Simulation summary

PBE+D4 run on CdI2-type magnesium bromide finished: volume = 26.7 Å³ per atom
DFT (r2SCAN) run on ordered InSb0.75P0.25 [No. 215] (remark: without LO-TO splitting) finished: highest zone-center phonon = 274 cm⁻¹
DFT (PBEsol) run on ZrTaN2 [P-3m1] finished: density of states within about 0.2 eV of the Fermi level = 0.420 states/eV per atom, mean Fermi velocity = 4.990 10⁵ m/s, shear modulus (Hill average) = 196.1 GPa, Young's modulus (Hill average) = 479.9 GPa, elastic constant C11 = 517.4 GPa, elastic constant C12 = 144.8 GPa
rev-vdW-DF2 run on ordered Sn0.5Ge0.5Se0.25S0.5Te0.25 [No. 6] finished: volume = 25.9 Å³ per atom
SevenNet-0 (machine-learned potential) run on ordered Ba0.5Sr0.5ZrO3 [No. 225] finished: lowest optical phonon at the zone centre (negative if imaginary) = -131.2 cm⁻¹
GW (G₀W₀@PBE) run on cubic boron nitride, at 1.5 GPa (remark: doubtful: the pseudopotential, basis or grid may have caused an error) finished: calculated band gap = 6.01 eV; vs experimental value: BN (cubic, F-43m) at ambient pressure: band gap 6.5 eV
WC run on ordered Ga0.5In1.5O3 [No. 146] (remark: doubtful) finished: hole mass (harmonic mean over directions) = 1.642 m_e
DFT (r2SCAN) run on Sr2TiRuO6 [P4/mmm], on the lattice of Sr2HfRuO6 finished: density of states within about 0.2 eV of the Fermi level = 0.183 states/eV per atom, spin polarisation near the Fermi level = -97.25 %, largest spin moment on one atom = 1.461 μB
MACE-MPA-0 (machine-learned potential) run on CaCdFe5Zn5 [P3m1] finished: bulk modulus = 76 GPa
GLLB-SC run on ScInN2 [R-3m], +1.5% uniaxial strain along [0001] finished: calculated band gap = 3.06 eV
DFT (r2SCAN) run on rhodium silicide [No. 14], -1% biaxial strain in the (100) plane (remark: doubtful) finished: density of states within about 0.2 eV of the Fermi level = 0.071 states/eV per atom
revTPSS run on TiCo [No. 221] (remark: doubtful) finished: magnetic moment = 0.44 μB per atom
DFT (PBE) run on ordered Cd0.5Zn0.5O [No. 160], +1% biaxial strain in the (11-20) plane (remark: without LO-TO splitting) finished: highest zone-center phonon = 505 cm⁻¹
SevenNet-0 (machine-learned potential) run on ordered Mg0.25Cd0.25Zn0.5Se [No. 8] finished: bulk modulus = 50 GPa
DFT (PBEsol) run on ordered Al0.5Ga1.5O3 [No. 146] finished: calculated band gap = 2.97 eV; vs experimental value: Al0.5Ga1.5O3 (alloy, monoclinic beta, C2/m): band gap 5.15 eV (film, XPS energy loss onset)
DFT (PBEsol) run on GeSiN2O [No. 4], +3% biaxial strain in the (100) plane, other dimensions held finished: hole mass (harmonic mean over directions) = 3.709 m_e